crystal	space group	system	theory	remark	theoretical energy band gap [eV]	measured
TiCo2Al2	I4/mmm	-	PBE	-	0.00	-
Zn2Sn2P3As	C2	+1% biaxial strain in the (010) plane	PBE	-	0.34	-
antimony telluride	R3̄m, rhombohedral	ε_biax = +1% in the (0001) plane, all other strains zero	HSE06+D3(BJ)	doubtful: the step to a band edge, which was taken from another method's bands, may not hold here	0.00	unstrained Sb2Te3 (rhombohedral tetradymite-type, R-3m): band gap 0.24 eV (300 K, tunnelling spectroscopy)
InPO4	Pnma	+1.2% uniaxial strain along [010]	r²SCAN	-	3.69	unstrained InPO4 (orthorhombic, Cmcm): band gap 4.5 eV
WMoS₂Se₂	-	two-dimensional crystal	PBEsol	-	1.74	-
ErHfC₄	Pmmm, orthorhombic	under biaxial strain of +1% in the (010) plane	PBEsol	-	0.00	-
Ba₂Bi₂Te₅	P3̄m1, trigonal	-	HSE06	-	0.00	-
zinkosite (zinc sulfate)	-	-	PBE	-	3.81	-